formula & symmetry & case & functional & remark & result & experiment \\
\hline
TaLuSe$_{4}$ & P2/c & -1% uniaxial strain along [010] & HSE06 & - & volume 24.4 Å³/atom & - \\
Hf$_{2}$Ge & I4/mcm & +1.5% shear strain between [001] and [110] & r2SCAN+rVV10 & - & density of states within about 0.2 eV of the Fermi level 0.321 states/eV per atom & - \\
GaIn$_{4}$PAs$_{4}$ & R3m & +4.5% biaxial strain in the (0001) plane, other dimensions held & r2SCAN & without LO-TO splitting & highest zone-center phonon 324 cm-1 & - \\
Sr$_{4}$Te$_{3}$ & R$\bar{3}$m & at 2 GPa & LC-ωPBE & - & volume 38.2 Å³/atom & - \\
Be$_{2}$Na$_{2}$PAs & P$\bar{6}$m2 & - & N12 & - & electron effective mass 0.55 m_e & - \\
CuPt-ordered AlGaAs$_{2}$ & - & at 1.5 GPa & r2SCAN & - & lattice constant a 3.986 Å; lattice constant c 19.52 Å; density 4.573 g/cm³; mean distance to the nearest neighbour 2.440 Å; shortest distance from Ga to its first shell of neighbours 2.442 Å; longest distance from Ga to its first shell of neighbours 2.443 Å & - \\
La2NiZn & Amm2 & +3% biaxial strain in the (001) plane & HSE06 & - & volume 26.8 Å³/atom & - \\
GaAg$_{2}$BSSe$_{3}$ & P1 & -1% biaxial strain in the (001) plane & r2SCAN & - & longest distance from Ag to its first shell of neighbours 2.748 Å; strain normal to the (001) plane 1.485 % & - \\
CuAg$_{3}$S$_{2}$ & R$\bar{3}$m & - & SCAN+rVV10 & - & volume 23.5 Å³/atom & CuAg3S2 (I41/amd): volume = 18.41 Å³/atom (diffraction) \\
In4AlAs3Sb2 & R3m & -1.5% biaxial strain in the (0001) plane & PBEsol & - & lowest optical phonon at the zone centre (negative if imaginary) 25.99 cm⁻¹ & - \\
SnZnCdSe$_{4}$ & I$\bar{4}$ & - & PBEsol & - & electron effective mass 0.10 m_e & - \\
Ir$_{8}$Mn & I4/mmm & - & MACE-MPA-0 (machine-learned potential) & - & bulk modulus 354 GPa & - \\
Na$_{2}$RbCs$_{3}$As$_{2}$ & P3m1 & - & PET-OMAD-S (machine-learned potential) & - & shear modulus (Hill average) 7.29 GPa; Young's modulus (Hill average) 18.35 GPa; elastic constant C11 26.27 GPa; elastic constant C12 11.51 GPa; elastic constant C13 8.34 GPa; elastic constant C33 13.31 GPa & - \\
Cs4Li4Te3S & I4mm & - & r2SCAN & without LO-TO splitting & highest zone-center phonon 333 cm-1 & - \\
mercury selenide (HgSe) & Pnma & - & LDA & - & volume 25.9 Å³/atom & HgSe (F-43m): volume = 27.98 Å³/atom (diffraction) \\
CoK$_{2}$F$_{2}$Br$_{2}$ & C2/m & - & PBEsol & without LO-TO splitting & highest zone-center phonon 456 cm-1 & - \\
Al$_{4}$GaInN$_{3}$P$_{3}$ & Cm & +1.5% uniaxial strain along [100] & r2SCAN & - & lowest optical phonon at the zone centre (negative if imaginary) 97.33 cm⁻¹ & - \\
RhTi$_{2}$ & I4/mmm & -2.4% biaxial strain in the (001) plane & SG4 & - & lowest optical phonon at the zone centre (negative if imaginary) 188.1 cm⁻¹ & - \\
cadmium diarsenide (CdAs$_{2}$) & I4$_{1}$22 & -2.25% uniaxial strain along [110] & PBEsol & without LO-TO splitting & highest zone-center phonon 253 cm-1 & - \\
GaAu$_{2}$CaGe & I4mm & on the lattice of CaRh2GaGe & HSE06 & - & density of states within about 0.2 eV of the Fermi level 0.319 states/eV per atom & - \\
MoWSi$_{2}$ & P2$_{1}$/m & - & r2SCAN+SOC & - & volume 14.0 Å³/atom & - \\
V6WSi & Pm-3 & - & PET-OMat-S (machine-learned potential) & - & formation energy -0.22 eV/atom & - \\
TiTa$_{2}$SiC$_{4}$ & P3m1 & - & PBEsol & - & formation energy -0.02 eV/atom & - \\
ZnCdAl2Cl8 & P1 & - & rVV10 & without LO-TO splitting & highest zone-center phonon 514 cm-1 & - \\
PtNiSi2 & P4mm & - & rMS-RPBEl & - & density of states within about 0.2 eV of the Fermi level 0.260 states/eV per atom; mean Fermi velocity 5.632 10⁵ m/s & - \\
Ga$_{2}$ZnIr$_{3}$ & P4/mmm & - & HSE06 & - & lowest optical phonon at the zone centre (negative if imaginary) 74.14 cm⁻¹ & - \\
cubic dicalcium germanide & - & +1.5% biaxial strain in the (001) plane & LC-ωPBE & - & calculated band gap 4.79 eV & - \\
P & Amm2 & +2% biaxial strain in the (001) plane, other dimensions held & mTASK & - & calculated smallest direct gap 1.833 eV & unstrained P (black, Cmce): band gap = 0.31 eV (electrical and photoconductivity measurements) \\
WTiGeSi$_{3}$ & P4mm & - & PET-OMAD-S (machine-learned potential) & without LO-TO splitting & highest zone-center phonon 344 cm-1 & - \\
SrCuPtGa2 & I-4m2 & - & r2SCAN+SOC & - & density of states within about 0.2 eV of the Fermi level 0.475 states/eV per atom & - \\
skippenite (Bi$_{2}$Se$_{2}$Te) & - & at 1.5 GPa & r2SCAN+D3(BJ) & without LO-TO splitting & highest zone-center phonon 177 cm-1 & Bi2Se2Te (rhombohedral tetradymite-type, R-3m) at ambient pressure: highest zone-centre phonon = 159 cm⁻¹ (300 K, polarised micro-Raman) \\
Cu2In2Te3S & C2 & - & r2SCAN & - & formation energy -0.42 eV/atom & - \\